DFT results

Q: What does GGA-PBEsol give for Ge<sub>3</sub>NbSe<sub>8</sub> in No. 221 (P = 4.5 GPa)?
A: The lattice constant a is 6.288 Å, the density is 6.294 g/cm³, the mean distance to the nearest neighbour is 2.673 Å and the mean distance from the Ge site to its 8 nearest neighbours is 2.749 Å.

Task: estimate the DFT-LDA result for Ta<sub>2</sub>MoLi intermetallic in No. 225.
Answer: density of states at the Fermi level 0.844 states/eV per atom and mean Fermi velocity 4.073 10⁵ m/s

Q: What does SevenNet-0 (machine-learned potential) give for scandium aluminum nitride (Sc<sub>3</sub>AlN<sub>4</sub>) in No. 166?
A: The bulk modulus is 221 GPa.

Task: estimate the DFT-LDA result for cadmium zinc oxide (CdZn<sub>2</sub>O<sub>3</sub>) in No. 186 (uniaxial strain ε = +2.4% along [0001]) (remark: doubtful: the gap is so narrow that the bands may be crossed or inverted).
Answer: calculated band gap 0.04 eV

Task: estimate the GGA-PBE result for scandium bismuth aluminum oxide (Sc<sub>2</sub>BiAlO<sub>6</sub>) in No. 8.
Answer: electron effective mass 1.07 m_e

Q: What does PW91 give for yttrium phosphide (YP) in No. 225?
A: The density of states within about 0.2 eV of the Fermi level is 0.104 states/eV per atom.

Q: What does PET-OMAD-S (machine-learned potential) give for Pt4Si3Ge in Pm?
A: The formation energy is -0.68 eV/atom.

Task: estimate the PET-OMat-S (machine-learned potential) result for ZrNF in F-43m (+1% uniaxial strain along [001], other dimensions held).
Answer: energy relative to the unstrained cell 1.480 meV/atom and uniaxial stress, positive in tension 3.960 GPa

Q: What does SevenNet-l3i5+D3(BJ) (machine-learned potential) give for zinc aluminum gallium oxide (Zn<sub>3</sub>AlGaO<sub>6</sub>) in No. 160?
A: The shear modulus (Hill average) is 49.39 GPa, the Young's modulus (Hill average) is 134.7 GPa, the elastic constant C11 is 231.9 GPa, the elastic constant C12 is 145.6 GPa, the elastic constant C13 is 109.0 GPa and the elastic constant C33 is 296.8 GPa.

Q: What does GGA-PBE give for BSb in No. 221?
A: The density is 6.716 g/cm³, the mean distance to the nearest neighbour is 2.772 Å, the lattice constant a is 3.200 Å and the mean distance from the B site to its 14 nearest neighbours is 2.955 Å.

Task: estimate the WC result for BaCaMn2Bi4 in P4mm (remark: not the ground state).
Answer: spin polarisation near the Fermi level -15.27 % and largest spin moment on one atom 3.708 μB

Task: estimate the GGA-PBEsol result for In4BrClI2 in Cm.
Answer: shortest distance from In to its first shell of neighbours 2.910 Å and longest distance from In to its first shell of neighbours 3.755 Å

Task: estimate the GGA-PBE result for cerium barium niobium oxide (CeBa<sub>2</sub>NbO<sub>6</sub>) in No. 123.
Answer: magnetic moment 0.03 μB/atom

Q: What does PBE+D3(BJ) give for Sn<sub>3</sub>SiSe<sub>8</sub> in No. 164 (-1.5% biaxial strain parallel to (0001))?
A: The calculated smallest direct gap is 0.642 eV.

Task: estimate the GGA-PBE result for vanadium silicide (VSi) in No. 225.
Answer: density 4.500 g/cm³, mean distance to the nearest neighbour 2.443 Å, lattice constant a 4.886 Å and mean distance from the Si site to its 6 nearest neighbours 2.443 Å

Task: estimate the MACE-MPA-0 (machine-learned potential) result for hafnium niobium oxide (Hf<sub>3</sub>NbO<sub>8</sub>) in No. 121 (remark: without LO-TO splitting).
Answer: highest zone-center phonon 657 cm-1

Task: estimate the PET-OMat-S (machine-learned potential) result for lanthanum chromium oxide (La<sub>2</sub>CrO<sub>6</sub>) in No. 121 (-1% biaxial strain parallel to (001)).
Answer: energy relative to the unstrained cell 1.342 meV/atom and mean in-plane stress, positive in tension -1.341 GPa

Task: estimate the PET-OMat-S (machine-learned potential) result for a 2D sheet of VSSe.
Answer: formation energy -0.79 eV/atom

Q: What does GGA-PBE give for indium gallium phosphide (InGaP<sub>2</sub>) in No. 115 (keeping the InGaAs<sub>2</sub> lattice) (remark: without LO-TO splitting)?
A: The highest zone-center phonon is 279 cm-1.
In experiments on unstrained InGaP2 (alloy, F-43m), the highest zone-centre phonon is 372 cm⁻¹ (infrared transmission).

Q: What does GGA-PBE give for CsRb<sub>3</sub>F<sub>2</sub>Br<sub>2</sub> in No. 139 (remark: doubtful)?
A: The hole mass (harmonic mean over directions) is 4.029 m_e.

Q: What does rVV10 give for GeS in Pnma (on the lattice of GeSe)?
A: The calculated band gap is 1.40 eV.
When unstrained GeS (orthorhombic, Pnma) is measured, the band gap is 1.8 eV.

Task: estimate the SevenNet-0 (machine-learned potential) result for Au<sub>2</sub>VCS in No. 187 (remark: doubtful: it relaxed to a cell whose proportions differ from the given one's by over 8%).
Answer: volume 16.9 Å³/atom

Task: estimate the AM05 result for wurtzite AlAs (-3% biaxial strain parallel to (10-10)).
Answer: energy relative to the unstrained cell 19.13 meV/atom and mean in-plane stress, positive in tension -4.498 GPa

Q: What does GGA-PBEsol give for K2NiF4-type Sr<sub>2</sub>SnO<sub>4</sub> in No. 139 (biaxially strained by +2% in the (100) plane, cell otherwise fixed)?
A: The calculated smallest direct gap is 2.912 eV.
Experimentally, unstrained Sr2SnO4 (Cmce) has an optical gap of 4.6 eV (roughly, at an unstated temperature, by optical absorption).